Ca3Pt4Cd8 (Fm-3m): calculated and measured properties

Volume. In the lab it is 20.55 Å³/atom (293 K, diffraction). Calculations give 20.69 Å³/atom with r2SCAN meta-GGA and 20.19 Å³/atom with GGA-PBEsol.